{"formula": "TiSnS3Te", "sg": "P3m1, trigonal", "case": "ε_biax = -0.5% in the (0001) plane", "xc": "PBE+D3(BJ)", "a [Å]": 3.588, "c-axis length [Å]": 12.00, "density [g/cm³]": 4.845, "mean nearest-neighbour (NN) spacing [Å]": 2.546, "shortest bond length from Sn to its first coordination sphere [Å]": 2.560, "distance from Sn to its farthest first-shell neighbor [Å]": 2.565}
{"formula": "AuO2F6", "sg": "P-1", "case": "at 4 GPa", "xc": "r2SCAN+D3(BJ)", "a [Å]": 4.589, "b-axis length [Å]": 4.751, "c-axis length [Å]": 4.859, "density [g/cm³]": 5.630, "mean nearest-neighbour (NN) spacing [Å]": 1.746, "shortest bond length from O to its first coordination sphere [Å]": 1.163, "expt.": "AuO2F6 (P-1): a = 4.933, b = 4.973, c = 5.006 Å (diffraction, on the paper's own axes)"}